Simulation summary

Crystal & Space group & Case & Theory & Remark & Result & observed \\
\hline
CGeSi14 & P-42m & - & DFT-PBE & - & formation energy 0.08 eV/atom & - \\
fluorite-type silica & - & - & DFT (LDA) & - & formation energy -2.11 eV/atom & SiO2 (alpha quartz, P3121): formation enthalpy = -910.94 kJ/mol \\
hexagonal Ni$_2$SbTe$_2$ & P6$_3$/mmc, No. 194 & - & DFT (LDA) & - & volume 20.0 Å^3/atom & volume = 20.75 Å³/atom (diffraction) \\
hexagonal intermetallic Sr$_5$Bi$_3$ & P6$_3$/mcm, No. 193 & +2.25% uniaxial deformation along [1-100] & PET-OMAD-S (machine-learned potential) & - & volume 37.6 Å^3/atom & - \\
trigonal intermetallic TiMo$_2$AlCo$_8$ & P3m1, No. 156 & - & DFT-PBEsol & - & calculated bandgap 0.00 eV & - \\
MgZnSSe & P3m1 & - & DFT-PBEsol & - & formation energy -1.00 eV/atom & - \\
orthorhombic intermetallic MnFe$_2$Co$_4$Ni$_5$ & Pmm2, No. 25 & +0.8% (001) biaxial strain & DFT-PBE & - & calculated bandgap 0.00 eV & - \\
BaCo2ZrO6 & P4/mmm & - & DFT-r2SCAN & doubtful & electronic DOS in a window of about ±0.2 eV centered on the Fermi energy 0.155 states/eV per atom & - \\
tetragonal Al$_2$AsP & P-4m2, No. 115 & - & DFT-PBE & - & volume 22.2 Å^3/atom & - \\
In5AlSb4As2 & Cm & - & DFT-HSE06 & - & calculated bandgap 0.27 eV & - \\
FeCoB2 & I-4m2 & - & DFT (LDA) & doubtful: it includes the strain energy of another functional's geometry & formation energy -0.50 eV/atom & - \\
hexagonal molybdenum phosphide & P6$_3$/mmc, No. 194 & -1.5% uniaxial deformation along [1-100] & PET-OMAD-S (machine-learned potential) & - & energy relative to the unstrained structure 2.130 meV per atom; uniaxial tensile stress (negative in compression) -3.267 GPa & - \\
hexagonal intermetallic Mg$_4$Rh$_6$Co$_3$Pd & P6$_3$/mmc, No. 194 & - & DFT-PBE & - & total magnetic moment per atom 0.66 μB per atom & - \\
monoclinic HfNb$_2$MoN$_4$ (hafnium niobium molybdenum nitride) & P2/m, No. 10 & - & WC & - & volume 10.8 Å^3/atom & - \\
cubic intermetallic TaCu & Pm-3m, No. 221 & - & PET-OMat-S (machine-learned potential) & - & volume 15.1 Å^3/atom & - \\
cubic MgCdNi$_4$O$_8$ (magnesium cadmium nickel oxide) & F-43m, No. 216 & - & DFT (LDA) & - & electronic DOS in a window of about ±0.4 eV centered on the Fermi energy 0.607 states/eV per atom; spin polarization around the Fermi energy 53.88 %; largest local spin magnetic moment μ$_{spin}$ 0.620 μ_B & - \\
rhombohedral O$_{12}$P$_3$RbSn$_2$ & R-3, No. 148 & +0.8% uniaxial deformation along [0001] & DFT-r2SCAN & - & energy relative to the unstrained structure 0.305 meV per atom; uniaxial tensile stress (negative in compression) 1.071 GPa & - \\
tetragonal intermetallic Mn$_3$FeNi$_{12}$ & P4/mmm, No. 123 & - & MEAM (force field) & - & Hill shear modulus 76.15 GPa; Hill Young's modulus E$_H$ 200.0 GPa; elastic stiffness c11 247.1 GPa; elastic stiffness c12 143.7 GPa; elastic stiffness c13 143.0 GPa; elastic stiffness c33 250.1 GPa & - \\
tetragonal GeHfN$_8$Si$_4$ & I-4, No. 82 & +1.5% uniaxial deformation along [001] & DFT-PBE & - & calculated smallest direct gap 2.611 eV & - \\
tetragonal titanium dioxide & P4$_2$/nmc, No. 137 & same cell size and shape as HfO$_2$ & WC & - & reciprocal of the direction-averaged inverse hole effective mass 1.201 m0 & unstrained TiO2 (anatase, I41/amd): hole mass = 0.8 m_e \\
alpha-pentatantalum trisilicide & - & -0.8% (001) biaxial strain & DFT-r2SCAN & - & a 6.477 Å; c lattice constant 11.94 Å; volumetric mass density 13.11 g cm⁻³; average distance from each atom to its closest neighbor 2.548 Å; shortest Si nearest-neighbour distance 2.375 Å; d$_{max}$ from Si to its first coordination shell 2.986 Å & unstrained Ta5Si3 (I4/mcm): a = 9.88, c = 5.06 Å (diffraction), density = 13.06 g/cm³ (given as specific gravity) \\
rhombohedral Sc$_4$AlN$_5$ (scandium aluminum nitride) & R-3m, No. 166 & +2.4% (0001) biaxial strain & DFT-PBEsol & - & energy relative to the unstrained structure 18.50 meV per atom; direction-averaged in-plane stress σ$_{ip}$ (positive for tension) 11.36 GPa & - \\
trigonal magnesium orthosilicate & P-3m1, No. 164 & initial symmetry C2/m & DFT-PBEsol & - & E − E(Pnma) 222.6 meV per atom & - \\
AlGaN2 & P4/mmm & +1% uniaxial strain along [110] & PBE+D3(BJ) & - & energy relative to the unstrained structure 0.795 meV per atom; uniaxial tensile stress (negative in compression) 2.825 GPa & - \\